At the HSE06 hybrid DFT level, tetragonal ordered Mg0.2Zn0.8Se0.4Te0.6 (I-4m2, No. 119) (-2.4% uniaxial strain along [001]) shows a volume of 27.1 Å³ per atom. According to DFT (PBEsol), tetragonal TaVMn4Ga2 (I4/mmm, No. 139) (remark: doubtful: the cell and its end members may not have kept one structure) has an energy of mixing from TaMn2Ga and VMn2Ga in the P4/mmm structure of 16.32 meV/atom. According to SOGGA, GdVO4 (I41/amd) has a volume of 13.5 Å³ per atom. In the lab, it shows a volume of 13.86 Å³/atom (293 K, diffraction). According to r2SCAN meta-GGA, tetragonal Ti2Cu5Pd (I4/mmm, No. 139) has a density of states within about 0.4 eV of the Fermi level of 1.013 states/eV per atom, a spin polarisation near the Fermi level of 29.64 %, a highest zone-centre vibration of the computed cell of 246.9 cm⁻¹ and a largest spin moment on one atom of 0.914 μB. According to r2SCAN meta-GGA, orthorhombic Ca3MgAsSe2Cl (Immm, No. 71) (remark: doubtful) has a mean electron effective mass of 0.34 electron masses. According to r²SCAN-L, cubic TiCu2Ga (Fm-3m, No. 225) has a volume of 13.4 Å³ per atom. At the r2SCAN meta-GGA level, cubic WMn2Ga (Fm-3m, No. 225) (remark: without LO-TO splitting) shows a highest zone-center phonon frequency of 224 cm⁻¹. At the revTPSS level, trigonal Sc2S (P-3m1, No. 164) shows a density of states within about 0.2 eV of the Fermi level of 1.006 states/eV per atom and a mean Fermi velocity of 2.130 10⁵ m/s.